How well do first-principles methods describe gamma-PtBi2?

Band gap. Calculations give 0.00 eV with LAK, 0.00 eV with r2SCAN+D3(BJ), 0.00 eV with optB86b-vdW, 0.00 eV with GGA-PBEsol, 0.00 eV with GGA-PBE, 0.00 eV with rSCAN, 0.00 eV with r2SCAN+rVV10, 0.00 eV with r2SCAN+SOC, 0.00 eV with LDA, 0.00 eV with rev-vdW-DF2, 0.00 eV with r²SCAN, 0.00 eV with PW91, 0.00 eV with r2SCAN+D4 and 0.00 eV with PBE+D3(BJ). Experiment gives 0 eV (trigonal layered, metallic, no gap).

Resistivity at 300 K. Calculations give 56.17 μΩ cm with r²SCAN. Measurements give 76.8 μΩ cm (trigonal layered, single crystal, in the basal plane, 300 K, four-probe transport).

Lattice constant a. Calculations give 6.595 Å with r2SCAN+D3(BJ), 6.629 Å with r²SCAN, 6.685 Å with GGA-PBE and 6.568 Å with GGA-PBEsol. Measurements give 6.571 Å (trigonal layered, single crystal) and 6.571 Å (trigonal layered, noncentrosymmetric P31m, single crystal, single-crystal X-ray diffraction).

Lattice constant c. Calculations give 6.343 Å with r²SCAN, 6.187 Å with r2SCAN+D3(BJ), 6.155 Å with GGA-PBEsol and 6.312 Å with GGA-PBE. In the lab it is 6.171 Å (trigonal layered, noncentrosymmetric P31m, single crystal, single-crystal X-ray diffraction) and 6.159 Å (trigonal layered, single crystal).